Formula & Symmetry & System & measured & Method & Result \\
\hline
cobalt & Fm3̄m & spin-paired calculation & Co (β, fcc, Fm-3m): formation enthalpy 0.11 kcal/mol, or 0.00477 eV/atom (298 K, relative to hexagonal α-Co) & r²SCAN & formation energy 0.5 eV/atom \\
Cr3Ni5 & Cmmm & - & - & r²SCAN & largest local moment 2.56 μB; saturation magnetization 0.57 T; spin polarization ratio at the Fermi energy (absolute value) 33 % \\
AuCu₂Th₂ & P4/mbm & - & - & r²SCAN & density ρ 12.17 g/cm³; energy relative to competing phases 54 meV per atom; cohesive energy per atom 4.93 eV/atom; DOS at EF 0.79 per eV per atom \\
Zn2Mo3O8 & P63mc & - & smallest direct gap 1.9 eV (single crystal, photoelectrochemical photocurrent spectrum), band gap 1.9 eV & HSE & theoretical Eg^dir 2.92 eV; theoretical band gap including spin-orbit coupling 2.92 eV \\
Cl₆Cs₄Pb & R3̄c & - & - & r²SCAN+rVV10, quasi-harmonic to first order & average linear CTE at 300 K (r2SCAN) 34.7 ×10⁻⁶ K⁻¹; r2SCAN-calculated mean Grüneisen constant at 300 K 1.50; r2SCAN thermal pressure coefficient at 300 K 1.64 MPa/K \\
AlCdSSb & Pca2₁ & - & - & HSE & theoretical Eg^dir 1.93 eV \\
tungsten(VI) oxide & P2₁/c & Zn interstitial & - & the study of a defect (r²SCAN, against HSE06's band edges) & ΔHf of the defect at EF = E_VBM + Eg/2 in its most favorable growth limit -1.67 eV; energy to form the interstitial from its elemental reservoir at a mid-gap Fermi level -2.97 eV \\
CLa₄ & Pm3̄m & spin-paired calculation & - & r²SCAN & density ρ 6.12 g/cm³; cohesive energy per atom 4.62 eV/atom; DOS at EF 1.64 per eV per atom \\